barium yttrium bismuth oxide (Ba2YBiO6) [R-3, no. 148] by DD-r2SCANH with spin-orbit coupling => energy by which the lowest direct gap exceeds the band gap with the DD-r2SCANH functional 0.00 eV
cesium rubidium selenide (CsRbSe5) [P212121, no. 19] by r2SCAN => electronic dielectric permittivity εel (r2SCAN meta-GGA) 5.67
cesium telluride (Cs2Te3) [Cmc21, no. 36], (130) surface plane by r2SCAN+rVV10 => γ_surf 0.28 J m-2
Y3InSe6 [Cmc21] by HSE06 => theoretical min. direct gap 2.49 eV
yttrium nitride (Y2N) [R-3m, no. 166] by linear response in r2SCAN => EPC constant λ 0.47
lithium platinum oxide (Li2PtO2) [Immm, no. 71], element: Li by HSE06 => avg. E_bind per Li atom 3.67 eV, V_avg for 100% Li extraction 3.67 V, relative volume increase over the lattice with all lithium extracted 18.7 %, energy above the convex hull of competing phases for the host emptied of all lithium 572 meV per atom, theoretical electronic band gap of the fully Li-deintercalated structure 0.00 eV
Ag-Sn compound Ag8Sn3 [C2/m, no. 12] by r2SCAN => lowest principal value of ρe-ph at 300 K from the r2SCAN functional 12.40 μΩ-cm
Nb2Cr2C3 [C2/m] by r2SCAN => volume 11.1 A^3/atom
Ti6Si2B [P-62m, no. 189] by r2SCAN => ρ(300 K) 27.9 μΩ-cm
Mg-Al compound MgAl [P4/mmm, no. 123], (110) surface plane by r2SCAN => γ_surf 0.88 J m-2
RaTa7O9 [P4/mmm] by r2SCAN => heat of formation -2.47 eV per atom
Cs3SbS3 [P213, no. 198] by r2SCAN+rVV10 => volume 38.1 A^3/atom
AgIn5S8 [R-3m] by r2SCAN+rVV10 => theoretical electronic band gap 0.00 eV [experimental value: AgIn5S8 (alloy, Fd-3m): band gap 1.79 eV (300 K, optical absorption edge)]
Dy-Th-Pd compound DyTh3Pd12 [P-3m1, no. 164] by r2SCAN (remark: 4f moments left out) => magnetic moment 0.00 μ_B/atom
barium nickel nitride (Ba2Ni3N2) [Aea2, no. 41] by r2SCAN => bulk modulus K 80 GPa
barium strontium rhenium oxide (Ba3SrRe2O9) [P-3m1, no. 164] by r2SCAN, with independent particles => k (film, λ = 193 nm) 0.28, Re(ñ) of the film at 193 nm 2.35